First-principles data

| compound | symmetry | case | functional | remark | result | measured |
|---|---|---|---|---|---|---|
| Ni11Fe2O14 | P-1, triclinic | - | HSE06 | - | largest atomic moment 3.96 μB; lead of parallel spins over the best other order -95 meV per magnetic atom | - |
| (001)-oriented W6GeSi surface | Pmma, orthorhombic | - | r²SCAN | - | adsorption energy of whole H2O in r2SCAN -0.38 eV | - |
| MgGeO3 | R3c | - | r²SCAN | - | volume 9.4 Å³ per atom | MgGeO3 (C2/c): volume 10.88 Å³/atom (293 K, diffraction) |
| NaFe6Co8Sb2 | P4/mmm, tetragonal | - | r²SCAN | the magnetic order is undecided | largest atomic moment 3.06 μB; magnetisation 1.48 T; size of the spin polarisation at Fermi level 36 %; lead of parallel spins over the best other order 0.0 meV per magnetic atom | - |
| quartz (silicon(IV) oxide) | P3_121, trigonal | (10-11)-oriented surface | r²SCAN | - | surface energy 1.26 J/m² | surface energy 0.41 J/m² (quartz, (10-11) face, 77 K) |
| Cu2GaBi2 | I4/mmm, tetragonal | - | r²SCAN | - | theoretical band gap 0.00 eV | - |
| Sc2As | P4/nmm, tetragonal | - | r²SCAN | - | density 4.59 g/cm³; cohesive energy 4.75 eV/atom; states at Fermi level 0.589 per eV per atom | - |
| Ni16Pt15AuGe7Si24B | P1 | - | r²SCAN | - | density 9.88 g/cm³; energy above competing phases 38 meV/atom; cohesive energy 5.31 eV/atom; states at Fermi level 0.30 per eV per atom | - |
| SrHf2O5 | Amm2 | - | r²SCAN, an upper bound | - | depth of the polar well 4.2 meV per atom; barrier to reversing the polarisation 4.2 meV per atom | - |
| Mn3As | Cmcm, orthorhombic | - | r²SCAN | - | theoretical band gap 0.00 eV | - |
| GdAg16Cd7InSn7Te16Se16 | Cmm2, orthorhombic | - | r²SCAN+rVV10 | the magnetic order is undecided | net magnetic moment 0.11 μB per atom | - |
| Hf2Ti7VN10 | Pm, monoclinic | - | r²SCAN | - | net magnetic moment 0.00 μB per atom | - |
| Sc3AlO6 | R-3, rhombohedral | V_O | r²SCAN, against HSE06's band edges | - | O vacancy's donor level below the conduction-band bottom 2.04 eV; defect's deepest level, from the nearer band edge 2.80 eV | - |
| KLa7Pt2Rh2Te6 | P-3m1 | - | r²SCAN+rVV10 | - | formation energy -1.48 eV per atom | - |
| Ca3HfP2Se2 | Cmmm, orthorhombic | - | evGW0 | - | theoretical band gap 0.87 eV | - |
| V2O5 | P4/nmm | - | r²SCAN | - | formation energy -2.44 eV per atom | V2O5 (Pmmn): formation enthalpy -373 kcal/mol, or -2.31 eV/atom (298 K) |
| Ra2CeOsO6 | Fm-3m, cubic | - | r²SCAN+U | - | net magnetic moment 0.00 μB per atom | - |
| BeCo35O36 | Pm, monoclinic | - | r²SCAN+U | - | largest atomic moment 2.46 μB; magnetisation 0.00 T; lead of parallel spins over the best other order -56 meV per magnetic atom | - |
| CsSc3O5 | Pnma, orthorhombic | - | r²SCAN+rVV10 | - | volume 14.2 Å³ per atom | - |
| B2 RuGa | - | - | r²SCAN | - | density 10.52 g/cm³; energy above competing phases 5 meV/atom; cohesive energy 4.89 eV/atom; states at Fermi level 0.88 per eV per atom | - |
| Ca7Al | Fm-3m, cubic | - | r²SCAN | - | formation energy 0.06 eV per atom | - |
| Cs3RbPtTe | Pmc2_1, orthorhombic | - | HSE06 | - | theoretical least direct gap 2.44 eV | - |
| (11-2)-oriented Sc5ZrN4 surface | P2/m, monoclinic | - | r²SCAN+rVV10 | - | surface energy 1.60 J/m² | - |
| Co2Zn2N | P4/mmm, tetragonal | - | PBEsol | the magnetic order is undecided | largest atomic moment 0.55 μB; magnetisation 0.00 T; size of the spin polarisation at Fermi level 0.00 %; lead of parallel spins over the best other order -3 meV per magnetic atom | - |